Computed values

When the (100) surface plane of praseodymium cuprate [I4/mmm, #139] (9.8 Å film) is calculated with DFT-PBEsol, the mean distance to the nearest neighbour is 2.117 Å, the distance between the film's outermost nuclei is 7.968 Å and the shortest distance between two atoms is 1.858 Å. When the Ru(La)⁰ defect (3-fold site) in CaLa₂Ru [C2/m, #12] (24-atom cell) is calculated with r2SCAN+SOC, the density of states within about 0.4 eV of the Fermi level is 0.821 states/eV per atom. When the (101) surface plane of Hf₂MnB₂ [P4/mbm, #127] (4.4 Å film) is calculated with DFT-HSE06, the density of states within about 0.2 eV of the Fermi level is 0.411 states/eV per atom. We ran DFT-r2SCAN on the v(Mg)⁰ defect (13-fold site) in Mg₂Ga [P31m, #157] (54-atom cell) and found that its density of states within about 0.4 eV of the Fermi level is 0.331 states/eV per atom. When a neutral O vacancy in Mg2BiO4 [I41/amd] (28-atom cell) is calculated with optPBE-vdW, the density of states within about 0.4 eV of the Fermi level is 0.201 states/eV per atom. We ran HSE06+D3(BJ) on the Sb(Ta) defect (site 2 of 2) in Ta₂W₃S₈Se₂ [P1, #1] (1 in 4) (remark: doubtful: the average over energy may be far from the value at the Fermi level itself, and can even change the other way) and found that its density of states within about 0.4 eV of the Fermi level is 0.171 states/eV per atom. When the (112̄0) surface plane of FeCo₄Ni [P3m1, #156] (7.4 Å film) is calculated with HSE12, the calculated band gap is 0.00 eV. When the v(S)⁰ defect (site 1 of 3) in Pb₇S₅Se₂ [I4/mmm, #139] (28-atom cell, from the pure elements) is calculated with DFT-PBEsol, the defect formation energy is 2.06 eV. When the (11-20) surface of CoPdGe2Si2 [R3m] (7.9 Å film) is calculated with DFT-r2SCAN, the surface energy is 1.15 J/m2. When Li4Ca3Si2N6 [C2/m] is calculated with r2SCAN+D3(BJ)-ATM, the calculated widest gap near the Fermi level is 2.768 eV and the calculated gap between filled and empty levels is 2.768 eV. When a neutral Se vacancy (site 2 of 3) in Sn2Se3 [Cc] (30-atom cell, Se-rich) is calculated with r2SCAN+SOC (remark: doubtful: it includes the strain energy of another functional's geometry), the defect formation energy is 0.93 eV. In the lab, undoped Sr2SnO4 (Cmce) shows an optical gap of 4.6 eV (roughly, at an unstated temperature, by optical absorption). We ran DFT-PBEsol on the Ti(Sn) defect in distrontium stannate [P4₂/ncm, #138] (1 in 4) and found that its calculated widest gap near the Fermi level is 3.208 eV and its calculated gap between filled and empty levels is 3.208 eV. When Co2MnGa (Fm-3m) is measured, the ordered moment is 3 μB (L21, for Mn). We ran WC on Heusler Co₂MnGa [Fm3̄m, #225] and found that its density of states within about 0.4 eV of the Fermi level is 0.722 states/eV per atom, its spin polarisation near the Fermi level is 56.96 % and its largest spin moment on one atom is 2.641 μB. When the (100) surface of Mg3Ru [I4/mmm] (10.2 Å film) is calculated with DFT-PBEsol, the calculated band gap is 0.00 eV. We ran DFT-r2SCAN on Ba₃TaNbCrO₉ [P3m1, #156] and found that its volume is 13.3 Å³/atom. When a (100) film of RuRh₈ (about 8 Å thick ({110} on the underlying cubic axes)) is calculated with DFT-r2SCAN, the density of states within about 0.2 eV of the Fermi level is 1.327 states/eV per atom.